Task: estimate the DFT (PBE) result for NbCr3C4 (C2/m) (no spin).
Answer: density of states within about 0.4 eV of the Fermi energy 0.891 states/eV per atom and total energy with respect to the ferromagnetically initialized calculation 63.23 meV per Cr atom

In experiments on TiNi (P21/m) at ambient pressure, the volume is 13.69 Å³/atom (diffraction).
Q: What does EAM (force field) give for TiNi (P-6m2) (at 7.5 GPa)?
A: The average volume per atom is 13.6 Å^3/atom.

Task: estimate the DFT (PBEsol) result for Co3Cu3Sb2 (P-4m2).
Answer: calculated E_gap 0.00 eV

Task: estimate the DFT (PBEsol) result for FeCo3PtNi3 (Pmm2) ([010] axis strained uniaxially by +2.4%).
Answer: density of states within about 0.2 eV of the Fermi energy 1.048 states/eV per atom, spin polarisation of the electronic states near the Fermi level -67.96 %, maximum local spin moment 2.522 μ_B, total energy per atom referenced to zero strain 6.664 meV atom⁻¹ and longitudinal stress in uniaxial tension (+) or compression (−) 7.954 GPa

Task: estimate the DFT (PBE) result for B2NSb (P3m1).
Answer: average volume per atom 12.2 Å^3/atom

Task: estimate the PET-OMat-S (machine-learned potential) result for Co3Cu3Ni2 (Pmm2).
Answer: ΔEf 0.10 eV atom⁻¹

Q: What does DFT (PBE) give for Na8MnP4 (Fd-3m)?
A: The average volume per atom is 22.9 Å^3/atom.

Task: estimate the DFT (PBEsol) result for TiGeO4 (F-43m).
Answer: average volume per atom 23.0 Å^3/atom

Q: What does GFN1-xTB (tight binding) give for Ga4NP2As (R3m)?
A: The average volume per atom is 20.5 Å^3/atom.

Q: What does r2SCAN meta-GGA give for L12 Ni3Fe (Pm-3m) (remark: doubtful: it includes the strain energy of another functional's geometry)?
A: The ΔEf is -0.12 eV atom⁻¹.

Q: What does DFT (PBEsol) give for Na3SbO4 (trisodium antimonate) (P-43n) ((111) biaxial strain, ε∥ = +2%, ε⊥ = 0)?
A: The calculated E_gap is 2.21 eV.

Q: What does SevenNet-0 (machine-learned potential) give for ordered Sc0.5Ga0.5N (P4/mmm) (at 6 GPa)?
A: The wavenumber of the lowest-lying optical phonon at the Brillouin zone centre (negative if imaginary) is 147.6 cm⁻¹.

Task: estimate the DFT (PBE) result for InSn (Cmme) (under biaxial strain of -4.5% in the (100) plane).
Answer: average volume per atom 27.8 Å^3/atom

Task: estimate the HSE06@PBE result for ordered Al0.25Ga0.75P (P-43m) ((001) biaxial strain, ε∥ = +3%, ε⊥ = 0).
Answer: calculated E_gap 2.08 eV

Q: What does DFT (PBEsol) give for HfZr6TiN8 (P2/m) ([010] axis strained uniaxially by -1.5%)?
A: The average volume per atom is 11.4 Å^3/atom.

Q: What does PET-OMat-S (machine-learned potential) give for In3AlAsSb3 (R3m)?
A: The C44 is 25.11 GPa.